HfMoO4F2 [Pmmm] | PET-OMAD-S (machine-learned potential) | shear modulus (Hill average): 72.31 GPa | Young's modulus (Hill average): 186.9 GPa
NiAs-type CrSb [P63/mmc] | PBEsol | volume: 19.9 Å³/atom [measured: volume 19.88 Å³/atom (diffraction)]
Hf2Ni3Si4 [Cmce] | PET-MAD-S 1.6 (machine-learned potential) | volume: 13.3 Å³/atom
Ag2Se [I4/mmm] | PBEsol | volume: 20.8 Å³/atom [measured: Ag2Se (P212121): volume 19.86 Å³/atom (290 K, diffraction)]
alpha-cristobalite GeO2 [P41212] | LDA | hole mass (harmonic mean over directions): 2.303 m_e
hexagonal GaP | PBE (remark: doubtful) | static dielectric constant: 12.5 [measured: GaP (cubic, F-43m): static permittivity 11.1]
FeTeO3F [P21/c] | r²SCAN | largest spin moment on one atom: 4.150 μB
AlI3, sheet, +2% biaxial strain in its plane | HSE06 | ionization potential: 7.01 eV